Compound & Symmetry & Functional & Remark & Result & experiment \\
\hline
Na₄H(OH)₃ & Cm & DFT (r2SCAN) & - & volume 10.6 Å3/atom & - \\
Pb₂Sn₂S₃I₂ & P3̄m1 & r²SCAN+rVV10 & - & volume 30.0 Å3/atom & - \\
W2O5Cl2 & Cmm2 & hybrid DFT (HSE06) & - & calculated VBM–CBM gap 2.61 eV & - \\
Cs₂AgSbI₆ & I4/m & hybrid DFT (HSE06) & - & calculated VBM–CBM gap 1.12 eV & - \\
CeCl2F6 & Immm & PET-OMat, harmonic (on a structure that the potential relaxed and DFT didn't) & - & frequency of the softest zone-centre optic mode with a machine-learning interatomic potential (negative when imaginary) -72 cm⁻¹; maximum phonon frequency at Γ from a machine-learned interatomic potential (no NAC) 466 cm⁻¹; MLIP-predicted frequency of the softest cell-doubling mode (negative for an unstable mode) -88 cm⁻¹; largest imaginary phonon frequency from a machine-learning potential (given as negative, 0 if none) -88 cm⁻¹; maximum phonon frequency (machine-learning potential) 502 cm⁻¹ & - \\
FeNi₃N & Pm3̄m & DFT (r2SCAN) & - & volume 10.4 Å3/atom & - \\
Rb2K(TeO3)F & Cm & DFT (r2SCAN) & - & ΔHf -1.94 eV/atom & - \\
Ag₄Br₅Cl & Cm & r²SCAN+rVV10 & - & principal component of the electric field gradient at the chlorine nucleus 41.96 10²¹ V/m²; asymmetry parameter of the electric field gradient at the chlorine site 0.15; chlorine-35 nuclear quadrupole resonance (NQR) frequency 41.60 MHz; ³⁵Cl NQCC 82.89 MHz & - \\
LiGeSb & F-43m & DFT (r2SCAN) & - & smallest principal plasma frequency ħω_p 3.28 eV; solar absorption efficiency of a flat surface 9 %; visible light transmission (VLT) at 10 nm film thickness 22 % & - \\
ScSBr & Pmmn & an independent-particle absorption spectrum (r²SCAN, shifted to HSE06's gap) & - & refractive-index anisotropy at 589 nm 0.218; index of refraction at 589 nm 2.35; calculated optical absorption edge minus bandgap 0.18 eV & - \\
Sc₂O₃ & R3̄c & r²SCAN+D4 & without LO-TO splitting & ω_max(Γ) 656 cm⁻¹ & Sc2O3 (Ia-3): highest zone-centre phonon 669 cm⁻¹ (powder, Raman) \\
Lu3B2N2 & R-3m & DFT (r2SCAN) & - & crystal density 11.05 g/cm^3; decomposition energy ΔEd (compound minus competing phases) 44 meV atom⁻¹; cohesive energy per atom 6.46 eV/atom; D(EF) 0.14 per eV per atom & - \\
LaCrO3 & Pnma & DFT (r2SCAN) & - & CBM effective mass 1.03 m₀ & - \\
K₂W₂O₇ & P2₁/c & DD-r²SCANH with spin-orbit coupling & - & bandgap difference (lowest direct − fundamental, DD-r2SCANH) 0.62 eV & - \\
Y4NiZn3 & Im-3m & r²SCAN, for the best-conducting or the mean polarisation & - & Epl of the lowest plasmon mode (best-conducting or average polarization) 12.98 eV & - \\
BaLuZn₂Ge₂ & P3̄m1 & DFT (r2SCAN) & - & volume 23.0 Å3/atom & - \\
Lu₂Ag₂CdSe₅ & C2/m & hybrid DFT (HSE06) & - & calculated VBM–CBM gap 1.37 eV & - \\
CaTe3 & Cmcm & r²SCAN+rVV10 & - & crystal density 5.61 g/cm^3; cohesive energy per atom 3.23 eV/atom; D(EF) 0.667 per eV per atom & - \\
PbBeGeO₄ & I4̄ & DFT (r2SCAN) & without LO-TO splitting & ω_max(Γ) 832 cm⁻¹ & - \\
CeNiPb & F4̄3m & DFT (PBEsol) & - & ΔHf -0.41 eV/atom & - \\
Ba(ClO₂)₂ & C2 & DD-r²SCANH with spin-orbit coupling & - & calculated VBM–CBM gap 5.89 eV & - \\
TiBeH & P4/nmm & DFT (r2SCAN) & - & total magnetic moment per atom 0.00 Bohr magnetons per atom & - \\
klockmannite CuSe & P63/mmc & r²SCAN, with a core hole & - & average Cu 2p3/2 binding energy (core-hole method) 932.15 eV; range of Cu 2p3/2 core-level binding energies across sites 0.01 eV & - \\
K₂PtBr₄ & P4/mmm & DFT (r2SCAN) & - & total magnetic moment per atom 0.00 Bohr magnetons per atom & - \\